Computed values

Q: What does DFT (PBEsol) give for a (001) film of SrSnP (about 9 Å thick (on the ordered crystal's own axes), with Si for the outermost Sn)?
A: The work function is 4.81 eV.

Task: estimate the DFT (PBEsol) result for monoclinic sodium lithium vanadium oxide Na$_{3}$LiV$_{4}$O$_{12}$ (space group #5) (remark: doubtful: the cell and its end members may not have kept one structure).
Answer: energy of mixing from NaVO3 and LiVO3 in the C2/c structure 3.836 meV/atom

Task: estimate the DFT (PBE) result for rhombohedral vanadium molybdenum oxide V$_{3}$MoO$_{6}$ (space group #146) (remark: doubtful).
Answer: density of states within about 0.4 eV of the Fermi level 0.417 states/eV per atom, spin polarisation near the Fermi level 32.56 % and largest spin moment on one atom 1.275 μB

Q: What does DFT (PBEsol) give for a Ge atom occupying an In lattice site (GeIn) in trigonal InGaPSb (space group #156) (1 in 9)?
A: The density of states within about 0.4 eV of the Fermi level is 0.205 states/eV per atom.

Task: estimate the DFT (PBEsol) result for Nb$_{2}$SC MAX phase.
Answer: formation energy -0.95 eV per atom

Task: estimate the DFT (PBE) result for the (010) surface of Ta2WMoSi8 (space group Cmm2) (4.0 Å film).
Answer: density of states within about 0.2 eV of the Fermi level 0.962 states/eV per atom

Task: estimate the PW91 result for a film, in (110) orientation, of magnesium telluride MgTe (about 12 Å thick, with Se for the outermost Te).
Answer: electron affinity 3.99 eV

Q: What does HSE06@PBE give for a freestanding sheet of orthorhombic BN (space group #42) (2 layers)?
A: The calculated smallest direct gap is 5.727 eV.
When BN (hexagonal (layered), P63/mmc) is measured, the smallest direct gap is 6.42 eV (film, 300 K, photocurrent excitation spectroscopy).

Task: estimate the DFT (PBE) result for monoclinic hafnium zirconium oxide HfZrO$_{4}$ (100) (space group #4) (10.2 Å film).
Answer: surface energy 1.49 J/m²

Task: estimate the DFT (PBE) result for In substituting for Si in Ge3Si3N8 (space group P-6) (1 in 6).
Answer: calculated widest gap near the Fermi level 2.777 eV and calculated gap between filled and empty levels 0.000 eV

Q: What does r2SCAN+SOC give for a neutral In-on-Te antisite (next to 3 Ga) in a sheet of InGaTe2 (36-atom cell, from the pure elements) (remark: doubtful: it includes the strain energy of another functional's geometry)?
A: The formation energy is 2.21 eV.

Task: estimate the PET-MAD-S 1.6 (machine-learned potential) result for monoclinic Ti$_{2}$SiGe (space group #12) (remark: without LO-TO splitting).
Answer: highest zone-center phonon frequency 366 cm⁻¹